| formula | space group | case | experiment | theory | volume [Å³ per atom] |
|---|---|---|---|---|---|
| LuTiSi2O7 | C2/c, No. 15 | - | - | SevenNet-l3i5 (machine-learned potential) | 12 |
| CuCo2BiO4 | C2/m, No. 12 | at 20 gigapascals | - | r2SCAN | 10 |
| AlBN2 | P-3m1, No. 164 | - | - | rev-vdW-DF2 | 12 |
| Ba2LaFe3O9 | P-3m1 | - | - | PET-OMat-S (machine-learned potential) | 13 |
| BaMgSe2 | R-3m, No. 166 | - | - | MACE-MPA-0 (machine-learned potential) | 28 |
| Sn3Si7 | I-4m2, No. 119 | -0.75% uniaxial deformation along [001] | - | PBEsol | 24 |
| In2Al2AsSb3 | Pmm2, No. 25 | - | - | PBE | 31 |
| Ba4PbSn5O15 | P4/mmm, No. 123 | - | - | LDA | 14 |
| CdHgS2 | P3m1, No. 156 | - | - | PBEsol | 25 |
| Sr2LaNbO6 | P4/mmm, No. 123 | - | - | MACE-MPA-0 (machine-learned potential) | 17 |
| AgSbSe2 (silver antimony diselenide) | P4/mmm, No. 123 | - | - | PET-OMat-S (machine-learned potential) | 24 |
| InSb (indium(III) antimonide) | R-3m, No. 166 | at 2 gigapascals | InSb (F-43m) at ambient pressure: volume = 34.12 Å³/atom (diffraction) | PBEsol+D3(BJ) | 24 |
| ZnHgS2 | P-4m2 | +0.75% uniaxial strain along [100] | - | Stillinger-Weber (force field) | 22 |
| TiSi2O6 | C2, No. 5 | -2% uniaxial deformation along [010] | - | PBEsol | 14 |
| hexagonal gallium(III) nitride | - | (0001)-plane biaxial strain: +1.5% | unstrained GaN (P63mc): volume = 11.52 Å³/atom (diffraction) | PBE+D3(BJ) | 12 |
| Sr2ZrTiO6 | I4/m | -0.75% biaxial strain in the (001) plane | - | rigid-ion Morse (force field) | 13 |